GGA-PBEsol gives cubic ZrIrCo4 (F-43m) a bulk modulus of 235 GPa.
r²SCAN predicts that Y4SnSbS2 (P2/m) (-2.4% biaxial strain in the (010) plane, other dimensions held) has a mean distance to the nearest neighbour of 2.841 Å, a shortest distance from S to its first shell of neighbours of 2.793 Å and a longest distance from S to its first shell of neighbours of 2.856 Å.
SOGGA predicts that NbV2Pb6 (C222) has a net moment of 0.43 μB/atom.
vdW-DF3-opt1 gives cubic Kr (krypton) (Fm-3m) a shear modulus (Hill average) of 2.70 GPa, a Young's modulus (Hill average) of 6.82 GPa, an elastic constant C11 of 6.80 GPa, an elastic constant C12 of 3.83 GPa and an elastic constant C44 of 4.03 GPa.
HSE06+D3 predicts that rhombohedral BaIn2O4 (R-3m) (lattice parameters set to BaBi2O4 values) has a calculated smallest direct gap of 2.052 eV, a shear modulus (Hill average) of 21.04 GPa, a Young's modulus (Hill average) of 50.50 GPa, an elastic constant C11 of 42.43 GPa, an elastic constant C12 of 3.96 GPa and an elastic constant C13 of 18.13 GPa. In the lab, unstrained BaIn2O4 (monoclinic, P21/c) shows a band gap of 2.8 eV (powder, diffuse reflectance).
r²SCAN predicts that chalcopyrite copper aluminum ditelluride ((001) in-plane biaxial strain of -1.5%) (remark: doubtful) has a mean electron mass of 0.37 m_e.
SevenNet-l3i5+D3(BJ) (machine-learned potential) gives cubic CS2 (carbon disulfide) (Pa-3) ((001) in-plane biaxial strain of +1.6%) a volume of 26.0 Å³/atom.
HSE predicts that CuPbH6 (R-3m) (remark: doubtful: it includes the strain energy of another functional's geometry) has an energy of formation of 0.59 eV/atom.
r2SCAN+SOC gives Y2SiGe (Amm2) a density of states within about 0.2 eV of the Fermi level of 0.449 states/eV per atom and a mean Fermi velocity of 4.926 10⁵ m/s.
r²SCAN gives monoclinic MnPt2Ni4 (C2/m) an energy of formation of -0.17 eV/atom.
SCAN+rVV10 predicts that trigonal W2Re2S5Te3 (P3m1) ((0001) in-plane biaxial strain of +2%) has a calculated band gap of 0.00 eV.
GAM gives fluorite-type magnesium fluoride a shear modulus (Hill average) of 30.09 GPa, a Young's modulus (Hill average) of 82.39 GPa, an elastic constant C11 of 271.1 GPa, an elastic constant C12 of 22.09 GPa and an elastic constant C44 of 4.66 GPa. Measurements on MgF2 (P42/mnm) find a Young's modulus of 115 GPa. Measurements on MgF2 (rutile, P42/mnm) find a shear modulus of 54.6 GPa (single crystal, 293 K, Hill average from single-crystal constants, ultrasonic pulse).